First-principles data

When CaAl2Te4 in No. 97 is calculated with HSE06, the average electron effective mass is 0.28 mₑ. When ScTi3Si2 in Fmm2 is calculated with PBEsol, the density of states within about 0.2 eV of the Fermi energy is 0.939 states/eV per atom. We ran GW (G₀W₀@HSE06) on LaAuOS in No. 67 and found that its computed E_g is 1.5 eV. We ran PBEsol on ordered Hg0.5Cd0.5S0.5Te0.5 in No. 160 (-2% biaxial strain in the (0001) plane) (remark: without LO-TO splitting) and found that its highest optical phonon frequency at Γ is 261 cm^-1. When TiMnCo4 in No. 216 is calculated with MACE-MPA-0 (machine-learned potential), the speed of sound (longitudinal, polycrystalline) is 5.812 km s⁻¹, the polycrystalline shear wave velocity is 3.054 km s⁻¹ and the Debye temperature from elastic constants is 440.6 K. We ran PBEsol on Ca3CdNb2O9 in P-3m1 and found that its min. optical phonon freq. at Γ (imag. as negative) is -226.3 cm^-1. When scheelite-type SrZnF4 (+1.5% biaxial strain in the (100) plane) is calculated with r2SCAN, the computed lowest direct bandgap is 5.859 eV. When Ca2HfO4 in I4/mmm is calculated with RPA@r²SCAN, the formation energy is -3.4 eV per atom. We ran M05-2X on Cd5Mg2Te7 in No. 160 (-2.4% uniaxial strain along [0001]) and found that its computed E_g is 4.0 eV. When K2BaPtO4 in I-4m2 is calculated with OFR2 (remark: doubtful: a missing or small moment may come from starting with too little spin, or none), the density of states within about 0.2 eV of the Fermi energy is 1.402 states/eV per atom. We ran PBEsol on CuGa4MnSe8 in No. 160 and found that its magnetization M is 0.3 μB/atom. When α-Na2UO4 (+3% shear strain between [010] and [100]) is calculated with r2SCAN, the average distance from each atom to its closest neighbor is 2.118 Å, the d_min(U–first shell) is 1.912 Å and the longest U–X distance (X = first-shell neighbor) is 1.925 Å. We ran PET-MAD-S 1.6 (machine-learned potential) on ordered Sn0.5Ge0.5Se in No. 12 (+2% uniaxial strain along [0001]) and found that its E(ε) − E(0) is 1.744 meV/atom and its stress along the uniaxial loading direction (positive for tension) is 1.117 GPa. When TiFeN in P4/nmm (spins up-up-down-down) is calculated with HSE06, the magnetization M is 0.0 μB/atom. When 6H-ZnS is calculated with Stillinger-Weber (force field), the V/N is 20 A^3/atom. Experiment gives ZnS (16-layer polytype, P63mc) a volume of 19.78 Å³/atom (diffraction). We ran PBEsol on CF-type CaAl2O4 (at 12 GPa) and found that its V/N is 9 A^3/atom. Experimentally, CaAl2O4 (P21/c) at ambient pressure has a volume of 12.73 Å³/atom (diffraction). We ran PBEsol on Pd8Cu in No. 139 and found that its V/N is 14 A^3/atom. When RuO4 in No. 15 (+2% biaxial strain in the (001) plane) is calculated with HSE06+D3, the V/N is 17 A^3/atom. We ran HSE12s on Ba2FePbO6 in No. 225 (at 6 GPa) (remark: not the ground state) and found that its largest on-site spin moment is 3.884 Bohr magnetons. When MgZrCoIn in No. 216 (on the lattice of MgZrIrIn) is calculated with optB86b-vdW, the bulk modulus K is 85 GPa. We ran r2SCAN on HfRh2Al5 in No. 8 and found that its average Hf-site bond length (14 nearest neighbors) is 2.987 Å. We ran PBEsol on Cd2Mg3Te5 in I-4m2 and found that its average electron effective mass is 0.13 mₑ. When VNiGe in No. 187 is calculated with SevenNet-l3i5 (machine-learned potential), the bulk modulus K is 214 GPa. When Pt3Ir2Co5 in No. 156 is calculated with PET-OMat-S (machine-learned potential), the formation energy is 0.1 eV per atom. When Sn5S2SeTe2 in R-3m (at 8 GPa) is calculated with TM, the computed E_g is 0.0 eV. When NbCo6Ni5 in No. 65 is calculated with PBEsol, the density of states within about 0.4 eV of the Fermi energy is 1.487 states/eV per atom, the spin polarisation in the vicinity of the Fermi level is -59.42 % and the largest on-site spin moment is 1.466 Bohr magnetons. We ran r²SCAN+rVV10 on AlBNP in No. 156 and found that its density of states within about 0.4 eV of the Fermi energy is 0.135 states/eV per atom. We ran HISS on TaAs in No. 109 (+2% uniaxial strain along [100]) and found that its E(ε) − E(0) is 5.053 meV/atom and its stress along the uniaxial loading direction (positive for tension) is 4.876 GPa. When MgBeZn2Se4 in I-42m is calculated with PBEsol, the Debye temperature from elastic constants is 294.0 K. When Ta6S in No. 2 is calculated with SevenNet-l3i5 (machine-learned potential), the formation energy is -0.3 eV per atom. When hexagonal perovskite BaNiO3 (-2% biaxial strain in the (11-20) plane) is calculated with PET-OMAD-S+D3(BJ) (machine-learned potential), the E(ε) − E(0) is 6.977 meV/atom and the average in-plane stress (tensile positive) is -4.636 GPa. We ran PBEsol on LaAu2Li2 in No. 139 (+0.8% biaxial strain in the (001) plane) and found that its V/N is 21 A^3/atom.